rock-salt CdS (Fm-3m), -1% uniaxial strain along [111]
functional: PBEsol+D3(BJ)
V/N: 18.9 Å³/atom
experiment: unstrained CdS (F-43m): volume 24.81 Å³/atom (diffraction)

Nb6Cr (C2/m), +0.5% uniaxial strain along [100]
functional: HSE12s
V/N: 17.0 Å³/atom

TiVS3Se (P3m1, #156)
functional: SCAN+rVV10
V/N: 19.2 Å³/atom

Sr4Bi2O (strontium bismuth oxide) (I4/mmm, #139)
functional: MACE-MPA-0 (machine-learned potential)
V/N: 32.0 Å³/atom

Fe3GaAl2 intermetallic (P4/mmm, #123)
functional: GGA-PBEsol
V/N: 11.5 Å³/atom

LaRhIn2 intermetallic (Cmcm, #63)
functional: GGA-PBEsol
V/N: 22.5 Å³/atom
experiment: volume 22.85 Å³/atom (diffraction)

Zn3Hg4Se2Te5 (R3m, #160), +0.8% biaxial strain parallel to (11-20)
functional: r2SCAN meta-GGA
V/N: 31.0 Å³/atom

CoCu2 intermetallic (P-3m1, #164)
functional: EAM (force field)
V/N: 11.6 Å³/atom